DFT results

## K3B6O10Cl (KBOC) (R3m)
hybrid DFT (HSE06) results
heat of formation: -2.48 eV/atom

## Ge3Nb5 (I4/mcm)
r2SCAN-L results
net magnetic moment μ: 0.00 μB/atom

## Rb2CO3 (P21/c)
r2SCAN+rVV10 results
cohesive energy: 4.92 eV/atom

## SrFe2As2 (strontium iron arsenide) (I4/mmm)
DFT (r2SCAN) results
remark: without LO-TO splitting
highest-frequency Γ mode without LO–TO splitting: 256 cm-1
observed: highest zone-centre phonon 264 cm⁻¹ (tetragonal ThCr2Si2 type, 300 K, polarized Raman scattering)

## LuNi2B2C (lutetium nickel borocarbide) (I4/mmm)
revPBE+D3 results
incompressibility: 203 GPa

## cubic ceric oxide
optB86b-vdW results
G_iso: 75.4 GPa
polycrystalline elastic modulus E: 199 GPa
orientation-averaged Poisson's ratio: 0.319
elastic constant C11: 341 GPa
elastic constant C12: 104 GPa
elastic constant C13: 104 GPa
observed: shear modulus 82.7 GPa (cubic fluorite, ceramic, ultrasonic shear sound speed and XRD density), Young's modulus 249 GPa (fluorite, polycrystal, 298 K), Poisson's ratio 0.3 (fluorite), C11 403 GPa (fluorite, single crystal, 298 K), C12 105 GPa (Brillouin scattering)

## brown phase BaCuNd2O5
B3LYP results
a-axis length: 6.789 Å
cell parameter along the c axis: 5.891 Å
observed: a = 6.703, c = 5.819 Å (diffraction)

## AuLa (Pnma)
PET-OMATPES (a learned potential that was trained on r2SCAN), at its own relaxed structure and not DFT's results
volume per atom: 27.6 Å^3/atom